Computed values

PBE run on rocksalt cadmium monosulfide finished: Hill shear modulus = 32.47 GPa, Young's modulus (Voigt–Reuss–Hill average) = 84.74 GPa, elastic stiffness constant C11 = 116.9 GPa, elastic stiffness constant C12 = 50.06 GPa, elastic stiffness constant C44 = 31.85 GPa [expt.: CdS (P63mc): Young's modulus 45 GPa; CdS (hexagonal, P63mc): shear modulus 15 GPa (293 K, polycrystal average from single-crystal data)]
rVV10 run on MgO (Fm-3m) finished: Hill shear modulus = 118.7 GPa, Young's modulus (Voigt–Reuss–Hill average) = 282.4 GPa, VRH Poisson's ratio = 0.190 [expt.: shear modulus 130 GPa (rock salt, 293 K), Young's modulus 320 GPa (cubic), Poisson's ratio 0.173 (treated as isotropic solid)]
SevenNet-0 (machine-learned potential) run on lanthanum iron gold silicide La2Fe3AuSi4 (P-4m2) (remark: not the ground state) finished: Hill shear modulus = 40.10 GPa, Young's modulus (Voigt–Reuss–Hill average) = 107.4 GPa, elastic stiffness constant C11 = 180.7 GPa, elastic stiffness constant C12 = 85.92 GPa, elastic stiffness constant C13 = 88.76 GPa, elastic stiffness constant C33 = 130.1 GPa
PBEsol run on potassium metatantalate (Pm-3m) finished: Hill shear modulus = 128.9 GPa, Young's modulus (Voigt–Reuss–Hill average) = 319.1 GPa, highest Γ-point phonon frequency of the simulation cell = 917.0 cm⁻¹, VRH Poisson's ratio = 0.238, polycrystalline longitudinal elastic wave velocity v_l = 7.302 km s⁻¹, isotropic aggregate V_S = 4.280 km s⁻¹ [expt.: shear modulus 124 GPa, Young's modulus 316 GPa, Poisson's ratio 0.27]
SevenNet-0 (machine-learned potential) run on pyrochlore Zr2Lu2O7 finished: Hill shear modulus = 83.84 GPa, Young's modulus (Voigt–Reuss–Hill average) = 216.7 GPa, elastic stiffness constant C11 = 314.1 GPa, elastic stiffness constant C12 = 103.8 GPa, elastic stiffness constant C44 = 72.02 GPa, VRH Poisson's ratio = 0.292
PET-OMAD-S (machine-learned potential) run on TaSiC2 (P3m1) finished: Hill shear modulus = 89.61 GPa, Young's modulus (Voigt–Reuss–Hill average) = 234.5 GPa, elastic stiffness constant C11 = 357.4 GPa, elastic stiffness constant C12 = 111.9 GPa, elastic stiffness constant C13 = 130.6 GPa, elastic stiffness constant C33 = 373.8 GPa
LDA run on copper indium gallium oxide Cu4InGa3O8 (C2/m) finished: Hill shear modulus = 57.38 GPa, Young's modulus (Voigt–Reuss–Hill average) = 154.9 GPa, VRH Poisson's ratio = 0.350, polycrystalline longitudinal elastic wave velocity v_l = 6.154 km s⁻¹, isotropic aggregate V_S = 2.959 km s⁻¹
PBEsol run on scandium indium oxide ScInO3 (R3c) finished: Hill shear modulus = 70.42 GPa, Young's modulus (Voigt–Reuss–Hill average) = 186.3 GPa, elastic stiffness constant C11 = 294.1 GPa, elastic stiffness constant C12 = 153.9 GPa, elastic stiffness constant C13 = 119.1 GPa
MACE-MPA-0 (machine-learned potential) run on CrMoB2 (I-4m2) finished: Hill shear modulus = 188.2 GPa, Young's modulus (Voigt–Reuss–Hill average) = 469.8 GPa, elastic stiffness constant C11 = 523.0 GPa, elastic stiffness constant C12 = 173.0 GPa, elastic stiffness constant C13 = 220.8 GPa, elastic stiffness constant C33 = 527.7 GPa
LDA run on Rb4SnS4 (P-43m), on the lattice of Cs4SnS4 finished: Hill shear modulus = 6.27 GPa, Young's modulus (Voigt–Reuss–Hill average) = 15.83 GPa, elastic stiffness constant C11 = 21.94 GPa, elastic stiffness constant C12 = 5.70 GPa, elastic stiffness constant C44 = 5.27 GPa
PET-OMat-S (machine-learned potential) run on PtCo3Ge2Si2 (Pm) finished: Hill shear modulus = 73.08 GPa, Young's modulus (Voigt–Reuss–Hill average) = 191.3 GPa, VRH Poisson's ratio = 0.309, polycrystalline longitudinal elastic wave velocity v_l = 5.459 km s⁻¹, isotropic aggregate V_S = 2.872 km s⁻¹, Debye temperature from elastic constants = 402.2 K
MACE-MPA-0 (machine-learned potential) run on ScAlN2 (R-3m) finished: Hill shear modulus = 135.7 GPa, Young's modulus (Voigt–Reuss–Hill average) = 336.2 GPa, elastic stiffness constant C11 = 427.6 GPa, elastic stiffness constant C12 = 137.7 GPa, elastic stiffness constant C13 = 82.76 GPa, elastic stiffness constant C33 = 469.8 GPa
LDA run on Ca2PBr (P-6m2) finished: Hill shear modulus = 11.78 GPa, Young's modulus (Voigt–Reuss–Hill average) = 32.16 GPa, elastic stiffness constant C11 = 49.88 GPa, elastic stiffness constant C12 = 45.98 GPa, elastic stiffness constant C13 = 9.61 GPa
PET-MAD-S 1.6 (machine-learned potential) run on Al3PAs2 (P3m1), on the lattice of Ga3PAs2 finished: Hill shear modulus = 42.19 GPa, Young's modulus (Voigt–Reuss–Hill average) = 106.3 GPa, elastic stiffness constant C11 = 138.7 GPa, elastic stiffness constant C12 = 45.68 GPa, elastic stiffness constant C13 = 36.75 GPa, elastic stiffness constant C33 = 148.6 GPa
PET-OMat-S (machine-learned potential) run on Li4AsCl (R-3m) finished: Hill shear modulus = 13.11 GPa, Young's modulus (Voigt–Reuss–Hill average) = 32.01 GPa, elastic stiffness constant C11 = 54.09 GPa, elastic stiffness constant C12 = 13.41 GPa, elastic stiffness constant C13 = 3.57 GPa, elastic stiffness constant C33 = 31.68 GPa
r2SCAN run on lead cadmium selenide Pb2CdSe3 (P-3m1) finished: Hill shear modulus = 23.02 GPa, Young's modulus (Voigt–Reuss–Hill average) = 60.88 GPa, elastic stiffness constant C11 = 84.43 GPa, elastic stiffness constant C12 = 43.74 GPa, elastic stiffness constant C13 = 43.75 GPa
rigid-ion Morse (force field) run on cubic barium metatitanate (Pm-3m) finished: Hill shear modulus = 87.76 GPa, Young's modulus (Voigt–Reuss–Hill average) = 223.2 GPa, elastic stiffness constant C11 = 227.5 GPa, elastic stiffness constant C12 = 130.5 GPa, elastic stiffness constant C44 = 130.5 GPa, VRH Poisson's ratio = 0.272 [expt.: Young's modulus 120 GPa (cubic, ceramic, above Tc), C11 214 GPa (cubic), C12 140 GPa (cubic), C44 108 GPa (cubic, single crystal, paraelectric phase); BaTiO3 (P4mm): shear modulus 37 GPa (298 K), Poisson's ratio 0.3 (ceramic, poled, 5.55 g/cm3)]
SevenNet-l3i5 (machine-learned potential) run on rutile ZnF2 (P42/mnm) finished: Hill shear modulus = 32.61 GPa, Young's modulus (Voigt–Reuss–Hill average) = 88.01 GPa, elastic stiffness constant C11 = 110.7 GPa, elastic stiffness constant C12 = 83.23 GPa, elastic stiffness constant C13 = 82.19 GPa, elastic stiffness constant C33 = 180.3 GPa [expt.: shear modulus 39.33 GPa (rutile, 298 K, Hill average of single-crystal constants, ultrasonic pulse), C11 125.5 GPa, C12 91.8 GPa, C13 83 GPa, C33 192.2 GPa]
PET-MAD-S 1.6 (machine-learned potential) run on silver lithium chloride AgLiCl2 (R-3m) finished: Hill shear modulus = 14.42 GPa, Young's modulus (Voigt–Reuss–Hill average) = 38.53 GPa, elastic stiffness constant C11 = 54.85 GPa, elastic stiffness constant C12 = 26.31 GPa, elastic stiffness constant C13 = 31.79 GPa, elastic stiffness constant C33 = 66.16 GPa
PBE run on fluorite TiO2 (Fm-3m) finished: Hill shear modulus = 82.29 GPa, Young's modulus (Voigt–Reuss–Hill average) = 222.3 GPa, elastic stiffness constant C12 = 76.08 GPa, elastic stiffness constant C44 = 28.67 GPa, VRH Poisson's ratio = 0.350 [expt.: TiO2 (P42/mnm): Young's modulus 284.2 GPa (density 4250 kg/m3, read from graph); TiO2 (rutile, P42/mnm): shear modulus 112.4 GPa (298 K, isotropic average); TiO2 (tetragonal): Poisson's ratio 0.268 (polycrystal, 293 K)]
PET-OMat-S (machine-learned potential) run on MgAg2 (Fd-3m) finished: Hill shear modulus = 17.47 GPa, Young's modulus (Voigt–Reuss–Hill average) = 48.11 GPa, elastic stiffness constant C11 = 77.99 GPa, elastic stiffness constant C12 = 58.80 GPa, elastic stiffness constant C44 = 26.08 GPa, VRH Poisson's ratio = 0.377
AM05 run on CsCl-type AlIr finished: Hill shear modulus = 103.9 GPa, Young's modulus (Voigt–Reuss–Hill average) = 273.9 GPa, elastic stiffness constant C11 = 335.8 GPa, elastic stiffness constant C12 = 208.5 GPa, elastic stiffness constant C44 = 144.3 GPa
PET-OMat-S (machine-learned potential) run on Nb-Al compound Nb3Al5 (Pmmm) finished: Hill shear modulus = 68.32 GPa, Young's modulus (Voigt–Reuss–Hill average) = 174.7 GPa
MACE-MPA-0 (machine-learned potential) run on Ni3Co3P2As4 (Cm) finished: Hill shear modulus = 63.46 GPa, Young's modulus (Voigt–Reuss–Hill average) = 166.5 GPa
SevenNet-0 (machine-learned potential) run on rocksalt gallium mononitride finished: Hill shear modulus = 98.33 GPa, Young's modulus (Voigt–Reuss–Hill average) = 260.1 GPa, elastic stiffness constant C11 = 300.9 GPa, elastic stiffness constant C12 = 215.5 GPa, elastic stiffness constant C44 = 170.1 GPa, VRH Poisson's ratio = 0.322 [expt.: GaN (P63mc): shear modulus 123 GPa (isotropic average of measured elastic constants), Young's modulus 294 GPa; GaN (wurtzite, P63mc): Poisson's ratio 0.23]
MACE-MPA-0 (machine-learned potential) run on NiPd3Ge4 (Pm) finished: Hill shear modulus = 41.12 GPa, Young's modulus (Voigt–Reuss–Hill average) = 110.2 GPa, VRH Poisson's ratio = 0.340, polycrystalline longitudinal elastic wave velocity v_l = 4.395 km s⁻¹, isotropic aggregate V_S = 2.164 km s⁻¹, Debye temperature from elastic constants = 288.3 K
MACE-MPA-0+D3(BJ) (machine-learned potential) run on AlSb (F-43m) finished: Hill shear modulus = 25.43 GPa, Young's modulus (Voigt–Reuss–Hill average) = 67.09 GPa, elastic stiffness constant C11 = 83.92 GPa, elastic stiffness constant C12 = 50.67 GPa, elastic stiffness constant C44 = 33.82 GPa, VRH Poisson's ratio = 0.319 [expt.: shear modulus 31.1 GPa (zincblende, isotropic polycrystal average), Young's modulus 79.4 GPa (zincblende, isotropic polycrystal average), C11 89.39 GPa (sphalerite, 300 K, ultrasonic wave propagation), C12 44.2 GPa (ZnS type, single crystal, adiabatic), C44 41.55 GPa (sphalerite, 300 K, ultrasonic wave propagation), Poisson's ratio 0.33 (zincblende)]
SevenNet-l3i5 (machine-learned potential) run on calcium pyroniobate (Cmc21) finished: Hill shear modulus = 46.39 GPa, Young's modulus (Voigt–Reuss–Hill average) = 120.5 GPa, VRH Poisson's ratio = 0.299, polycrystalline longitudinal elastic wave velocity v_l = 6.207 km s⁻¹, isotropic aggregate V_S = 3.321 km s⁻¹, Debye temperature from elastic constants = 463.0 K
PET-OMat-S+D3(BJ) (machine-learned potential) run on In4B3P7 (Cm) finished: Hill shear modulus = 50.33 GPa, Young's modulus (Voigt–Reuss–Hill average) = 127.4 GPa, VRH Poisson's ratio = 0.266, polycrystalline longitudinal elastic wave velocity v_l = 5.875 km s⁻¹, isotropic aggregate V_S = 3.317 km s⁻¹, Debye temperature from elastic constants = 416.3 K
PET-OMAD-S (machine-learned potential) run on Ga2In3Sb3As2 (Imm2) finished: Hill shear modulus = 23.16 GPa, Young's modulus (Voigt–Reuss–Hill average) = 59.88 GPa
revPBE+D3 run on rhombohedral Sb2Se3 (R-3m) finished: Hill shear modulus = 21.93 GPa, Young's modulus (Voigt–Reuss–Hill average) = 53.74 GPa, elastic stiffness constant C11 = 89.91 GPa, elastic stiffness constant C12 = 23.43 GPa, elastic stiffness constant C13 = 20.08 GPa, elastic stiffness constant C33 = 29.76 GPa
PET-OMat-S (machine-learned potential) run on AlTi6BSb (P-6) finished: Hill shear modulus = 75.70 GPa, Young's modulus (Voigt–Reuss–Hill average) = 187.9 GPa, elastic stiffness constant C11 = 218.1 GPa, elastic stiffness constant C12 = 75.45 GPa, elastic stiffness constant C13 = 78.92 GPa, elastic stiffness constant C33 = 187.5 GPa